SnSSe (#186), 2D sheet, 1 ML by HSE06@PBE => calculated bandgap 1.6 eV; vs expt.: SnSSe (alloy, P-3m1): band gap 1.59 eV (nanostructure, diffuse reflectance)
InBi, (100) film, about 7 Å thick by PBE => calculated bandgap 0.0 eV